According to AFQMC on the volume (with the RPA's size correction), Al4C2SeS (I-4) has a bulk modulus K calculated with AFQMC of 114 GPa, an equilibrium volume V0 from auxiliary-field QMC of 15.85 Å³ per atom and a volume correction ΔV/V from AFQMC of 0.1 %.

According to r²SCAN, BaMn2O3 (Immm) has a largest site-resolved magnetic moment of 3.92 μB, a μ_0M_s of 0.00 T and a magnetic energy difference ΔE = E_other − EFM (lowest-energy other order) of -129 meV per magnetic atom. Measurements on it find an ordered moment of 4.7 μB (for Mn, roughly, at 3 K, by neutron diffraction, on a powder).